## Ti3NbCo4Si4 (Pm)
r2SCAN results
atomic volume: 14 A^3/atom

## TiPdSi (Pnma)
PET-OMAD-S (machine-learned potential) results
atomic volume: 14 A^3/atom

## Ir4Sb3AsTe4 (P1)
r2SCAN results
atomic volume: 22 A^3/atom

## Ta6SnAu (Pm-3)
HSEsol results
atomic volume: 18 A^3/atom

## AgCu9 (P4/mmm)
r2SCAN results
atomic volume: 12 A^3/atom

## L10 FeNi (P4/mmm)
PBEsol results
atomic volume: 11 A^3/atom
lab value: volume = 11.49 Å³/atom (diffraction)

## Pt8Te (I4/mmm)
r2SCAN results
atomic volume: 16 A^3/atom

## CaPtAl (Pnma)
PET-OMat-S (machine-learned potential) results
atomic volume: 20 A^3/atom
lab value: volume = 19.82 Å³/atom (293 K, diffraction)

## NbPd6Zn (P4/mmm)
PBEsol results
atomic volume: 15 A^3/atom

## Cu3Au-type NbIr3
PBEsol results
atomic volume: 15 A^3/atom
lab value: volume = 14.75 Å³/atom (diffraction)

## Hf2Ni2GaBi (I-42d)
PBEsol results
atomic volume: 18 A^3/atom

## HfPo (P63/mmc)
r2SCAN results
atomic volume: 25 A^3/atom
lab value: volume = 23.95 Å³/atom (diffraction)

## V2WRh (P4/mmm)
SevenNet-0 (machine-learned potential) results
atomic volume: 14 A^3/atom

## Mg5Zn4 (I4/mmm)
r2SCAN results
atomic volume: 18 A^3/atom

## Fe10CoPd (C2/m)
HSE06 results
atomic volume: 13 A^3/atom

## ZnCdHg3S2Te3 (Pm)
SG4 results
atomic volume: 29 A^3/atom

## Y3NiSn5 (P-62m)
MACE-MPA-0 (machine-learned potential) results
atomic volume: 25 A^3/atom

## Ti2Pd2InBi (I-42d)
PBEsol results
atomic volume: 20 A^3/atom

## BaNiPtP3 (P21/c)
PBEsol results
atomic volume: 21 A^3/atom

## K3Pb2Cl8 (P-1)
r2SCAN results
atomic volume: 38 A^3/atom

## thorium(IV) chloride (I41/a)
r2SCAN+D4 results
atomic volume: 27 A^3/atom
lab value: ThCl4 (I41/amd): volume = 26.98 Å³/atom (diffraction)

## La3SmN4 (Pm-3m)
HSE06 results
remark: doubtful: the run may have ended in a false, metastable or unconverged electronic or spin state
atomic volume: 18 A^3/atom

## CdHg4S5 (I-4)
BEEF-vdW results
atomic volume: 28 A^3/atom

## Zn2OSe (I-42d)
HSE06 results
atomic volume: 17 A^3/atom

## CsRbBr2F2 (I4mm)
r2SCAN+D3(BJ) results
atomic volume: 28 A^3/atom

## La4Ru4SnGeSi2 (I4mm)
HSE12 results
atomic volume: 23 A^3/atom

## KGaH2 (Cmcm)
PET-OMat-S (machine-learned potential) results
atomic volume: 19 A^3/atom

## BaNbRhAs2 (I-4m2)
MACE-MPA-0 (machine-learned potential) results
atomic volume: 23 A^3/atom

## BaIrRhB2 (I-4m2)
r2SCAN+SOC results
atomic volume: 18 A^3/atom

## AlGaGe4Sb2 (I-4)
SG4 results
atomic volume: 26 A^3/atom

## KH2NiPO5 (Pmn21)
PBEsol results
atomic volume: 11 A^3/atom

## Co5Cu (P-6m2)
r2SCAN results
atomic volume: 11 A^3/atom